First-principles data

strontium gallium sulfide (Fddd); r²SCAN; lattice constant a: 12.257 Å; lattice constant b: 20.592 Å; lattice constant c: 21.041 Å [experiment: a = 12.222, b = 20.501, c = 20.843 Å (orthorhombic layered, single crystal, 293 K, Fddd setting, single-crystal XRD, on the paper's own axes)]
BaFe12O19 (P63/mmc); HSE; lattice constant a: 5.890 Å; lattice constant c: 23.167 Å [experiment: a = 5.88, c = 23.2 Å (magnetoplumbite (M type), 298 K)]
L21 SnNiCu2; optB88-vdW; lattice constant a: 6.077 Å [experiment: a = 5.958 Å (Cu2MnAl type)]
chalcopyrite ZnSnAs2 (I-42d), on the r2SCAN+rVV10 structure; G0W0@HSE06; calculated least direct gap: 0.90 eV [experiment: band gap = 0.73 eV (chalcopyrite, at Γ)]
vacancy-ordered double perovskite Rb2SnBr6 (Fm-3m); r2SCAN+D4; formation energy: -1.39 eV per atom
antifluorite dimagnesium stannide; revPBE+D3; isotropic shear modulus: 32.4 GPa; isotropic Young's modulus: 79.1 GPa; isotropic Poisson's ratio: 0.219; elastic constant C11: 82.9 GPa; elastic constant C12: 29.0 GPa; elastic constant C13: 29.0 GPa [experiment: shear modulus = 34.2 GPa (single crystal, isotropic average of measured single-crystal elastic constants), C11 = 82 GPa, C12 = 20.8 GPa (300 K)]
MoBi2O6 (P21/c); RPBE (remark: it relaxed far from the starting structure); formation energy: -1.52 eV per atom
diopside (calcium magnesium disilicate) (C2/c); optB88-vdW; volume: 11.1 Å³ per atom [experiment: volume = 10.96 Å³/atom (297 K, diffraction)]
K2CeP2O8 (I41/amd); revTPSS; volume: 16.3 Å³ per atom [experiment: volume = 15.86 Å³/atom (diffraction)]
Al2Mg3Si3O12 (Ia-3d); HSE06+D3 (remark: the highest of several); LO phonon at Γ: 1084 cm⁻¹
monoclinic gallium sesquiselenide, at the r²SCAN equilibrium geometry; G0W0@PBE; calculated band gap: 2.20 eV [experiment: band gap = 1.98 eV (β, 300 K, indirect, optical absorption)]
vacancy-ordered double perovskite rubidium hexabromotellurate(IV) (Fm-3m), r2SCAN+rVV10 optimized structure; CAM-B3LYP; calculated least direct gap: 5.18 eV